formula, symmetry, case, method, remark, highest Γ-point phonon frequency [cm-1], experiment
rock salt lead selenide, -, at a pressure of 2 GPa, PBE, without LO-TO splitting, 52, "PbSe (NaCl type, Fm-3m) at ambient pressure: zone-centre TO phonon 44 cm⁻¹ (77 K)"
MoRhAl2, P4/mmm, -, MACE-MPA-0 (machine-learned potential), without LO-TO splitting, 275, -
ScAl2N3, I-4m2, -, PBEsol, without LO-TO splitting, 744, -
KN3 (potassium azide), R-3m, -, SevenNet-l3i5 (machine-learned potential), without LO-TO splitting, 2180, KN3 (I4/mcm): highest zone-centre phonon 2002 cm⁻¹ (infrared)